Calculated properties

When GaY4TeSe2 (space group P2/m, #10) is calculated with r2SCAN, the a-axis length is 7.245 Å, the b-axis length is 4.135 Å and the unit-cell edge length c is 7.347 Å.
We ran PBEsol on Ga substituting for Co (next to 4 Co, 4 Pd and 4 Pt) in Co4Pt3Pd (space group P4/mmm) (12.5% Ga) and found that its a-axis length is 2.670 Å, its unit-cell edge length c is 14.65 Å, its doped-site bond distance d_avg, averaged over the 12 nearest neighbours is 2.660 Å and its volume change per atom is 1.303 %.
We ran HSE06 on Cd substituting for Hg (site 2 of 2) in MgHg2ZnS4 (space group P3m1) (25% Cd) and found that its a-axis length is 4.052 Å, its unit-cell edge length c is 13.25 Å, its doped-site bond distance d_avg, averaged over the 4 nearest neighbours is 2.524 Å and its volume change per atom is -0.240 %.
When Ti substituting for Hf in HfNi2ZnAl4 (space group I4/mmm) (1 in 4) is calculated with r2SCAN, the a-axis length is 3.958 Å, the unit-cell edge length c is 14.34 Å, the doped-site bond distance d_avg, averaged over the 12 nearest neighbours is 2.822 Å and the volume change per atom is -1.128 %.
When a S substitutional on Se (3-fold site) in Cd2BaCs2Se4 (space group C2/m, #12) (substitution level 1/12) is calculated with HSE06, the a-axis length is 17.45 Å, the b-axis length is 4.532 Å, the unit-cell edge length c is 8.745 Å, the doped-site bond distance d_avg, averaged over the 3 nearest neighbours is 2.642 Å and the volume change per atom is -0.605 %.
When a Ga substitutional on Al in D019 yttrium trialuminide (space group P6_3/mmc, #194) (substitution level 1/18) is calculated with r2SCAN, the a-axis length is 6.298 Å, the unit-cell edge length c is 4.558 Å, the doped-site bond distance d_avg, averaged over the 12 nearest neighbours is 3.014 Å and the volume change per atom is -0.172 %.
We ran r2SCAN on MgAg2InF7 (space group Imma) and found that its a-axis length is 7.466 Å, its b-axis length is 10.58 Å and its unit-cell edge length c is 7.804 Å. Experimentally, MgAg2InF7 (Imma) has a = 7.495, b = 10.62, c = 7.832 Å (powder, on the paper's own axes).
We ran r2SCAN on a Br substitutional on Se (8-fold site) in Pd3Se2 (space group Cmcm, #63) (substitution level 1/12) and found that its a-axis length is 3.637 Å, its b-axis length is 12.24 Å, its unit-cell edge length c is 7.817 Å, its doped-site bond distance d_avg, averaged over the 8 nearest neighbours is 2.845 Å and its volume change per atom is 0.993 %.
When Ca substituting for Mg in SrMgCu2Ga2 (space group C2/m) (1 in 4) is calculated with r2SCAN, the a-axis length is 7.506 Å, the b-axis length is 4.335 Å, the unit-cell edge length c is 7.388 Å, the doped-site bond distance d_avg, averaged over the 12 nearest neighbours is 2.902 Å and the volume change per atom is 2.683 %.
We ran r2SCAN on L10 CuAu (remark: doubtful: the k-mesh, or the interpolation on it, may be too coarse) and found that its a-axis length is 2.876 Å and its unit-cell edge length c is 3.514 Å. Experimentally, it has a = 2.8, c = 3.67 Å (X-ray diffraction).
We ran r2SCAN on an Ir substitutional on Pt in Al5Pt (space group I4/mcm, #140) (substitution level 1/4) and found that its a-axis length is 6.377 Å, its unit-cell edge length c is 9.860 Å, its doped-site bond distance d_avg, averaged over the 10 nearest neighbours is 2.588 Å and its volume change per atom is -0.260 %.
We ran r2SCAN on an As substitutional on N in pyrite-type GeN2 (substitution level 1/16) and found that its a-axis length is 4.809 Å, its mean distance between the dopant and the closest atom is 1.777 Å and its volume change per atom is 8.294 %.